How well do first-principles methods describe Ca5Al2Sb6 (Pbam)?

Lattice thermal conductivity at 300 K
- calculated, r2SCAN+rVV10: 1.9 W/(m K)
- calculated, Boltzmann equation in the hybrid HSE06, by the Boltzmann equation in HSE06: 1.55 W/(m K)
- calculated, Boltzmann equation in r2SCAN+rVV10: 1.94 W/(m K)
- lab: 1.5 W/(m K) (thermal conductivity, polycrystal, 305 K, less the electrons' part)

Longitudinal speed of sound
- calculated, r2SCAN+rVV10: 4.33 km/s
- lab: 4.1 km/s (polycrystal, 300 K, ultrasonic)

Bulk modulus
- calculated, r2SCAN+rVV10: 45 GPa
- calculated, DFT-r2SCAN: 43 GPa
- lab: 39.4 GPa (polycrystal, 300 K, ultrasonic sound velocities)

Band gap
- calculated, r2SCAN+rVV10: 0.37 eV
- calculated, DFT-r2SCAN: 0.39 eV
- calculated, DFT-HSE06: 0.63 eV
- calculated, HSE06+D3: 0.60 eV
- calculated, GW (G₀W₀@HSE06): 0.90 eV
- calculated, G0W0 with spin-orbit coupling: 0.77 eV
- calculated, HSE06 with spin-orbit coupling: 0.55 eV
- lab: 0.5 eV
- lab: 0.65 eV (optical gap, Ca5Ga2As6 type, optical absorption)